Within RPBE, Au2Lu [I4/mmm, tetragonal] is found to have a mean atomic volume of 21.0 Å3/atom.
Measurements on Cr2S3O12 (R-3) find a volume of 12.30 Å³/atom (diffraction). Within B3LYP, Cr2S3O12 [R-3, rhombohedral] is found to have a mean atomic volume of 12.9 Å3/atom.
Experiment gives Al4CaO7 (C2/c) a volume of 12.43 Å³/atom (diffraction). Within HSE06+D3, Al4CaO7 [C2/c, monoclinic] is found to have a mean atomic volume of 12.2 Å3/atom.
Experiment gives NiDySb (F-43m) a volume of 20.92 Å³/atom (diffraction). Within r2SCAN+D3, half-Heusler NiDySb is found to have a mean atomic volume of 20.6 Å3/atom.
B2 TiCo [Pm-3m] was studied in BLYP, where its mean atomic volume equals 13.7 Å3/atom.
Within OFR2, cubic Laves phase Al2Lu [Fd-3m, cubic] is found to have a mean atomic volume of 18.8 Å3/atom.
As measured, MnHoO3 (P63cm) has a volume of 12.43 Å³/atom (diffraction). Within r²SCAN, hexagonal MnHoO3 [P63cm, hexagonal] is found to have a mean atomic volume of 12.2 Å3/atom.
In experiments on VCu3S4 (P-43m), the volume is 19.59 Å³/atom (diffraction). Within BEEF-vdW, sulvanite (VCu3S4) is found to have a mean atomic volume of 20.5 Å3/atom.